Simulation summary

When NaAuTe (space group P63/mmc) (+1% uniaxial strain along [0001]) is calculated with DFT-PBE, the volume is 28.0 Å^3/atom. Experiment gives unstrained NaAuTe (P63/mmc) a volume of 25.54 Å³/atom (diffraction).
When Sc2In3AlN6 (space group Amm2) (-3% uniaxial strain along [010]) is calculated with PET-MAD-S 1.6 (machine-learned potential), the volume is 11.4 Å^3/atom.